Simulation summary

silver orthoborate (Ag₃BO₃) in R32 (+2.4% uniaxial strain along [0001]) was studied in LDA, where its mean atomic volume equals 12.6 Å³/atom. Experiment gives unstrained Ag3BO3 (R32) a volume of 13.59 Å³/atom (diffraction).
LiCu₂Zn in P4/mmm was studied in GGA-PBE, where its incompressibility equals 83 GPa.
Within rVV10, GeScSb₃S₇ in P3m1 (-2% uniaxial strain along [0001]) is found to have a mean atomic volume of 23.4 Å³/atom.
Tl2As2HfS6 in P-3 was studied in GGA-PBE, where its ρ equals 5.256 g cm⁻³, its mean NN distance equals 2.486 angstrom, its a-axis lattice constant equals 6.737 angstrom, its lattice parameter c equals 7.471 angstrom and its mean distance d_avg of the 6 nearest atoms from the Hf site equals 2.559 angstrom.
Within r²SCAN, a sheet of Mo2Te3S (+4.8% biaxial strain in its plane) (remark: doubtful) is found to have a conduction band minimum below the vacuum level of 4.34 eV.
CoAg₃Cu₂Sn₆ in P3̄m1 was studied in LDA, where its formation enthalpy equals -0.04 eV/atom.
FeCo₃ in Pm3̄m was studied in GGA-PBEsol, where its total magnetic moment per atom equals 1.78 μB per atom.
Within PET-OMat-S (machine-learned potential), ScAlS2Se in P2/m is found to have a mean atomic volume of 22.4 Å³/atom.
Pr2SnAu2 in P4/mbm was studied in PET-OMat-S (machine-learned potential), where its incompressibility equals 68 GPa.
Within GGA-PBE, InGaAs₂ in P3m1 is found to have a formation enthalpy of -0.27 eV/atom.
GaAlNSb in Pmm2 was studied in GGA-PBEsol, where its density of states within about 0.2 eV of the Fermi energy equals 0.304 states/eV per atom and its average electron speed at the Fermi level equals 7.595 10⁵ m/s.
CsTiBr₃ in P6₃/mmc (+3% uniaxial strain along [1-100]) was studied in GGA-PBE, where its total magnetic moment per atom equals 0.30 μB per atom.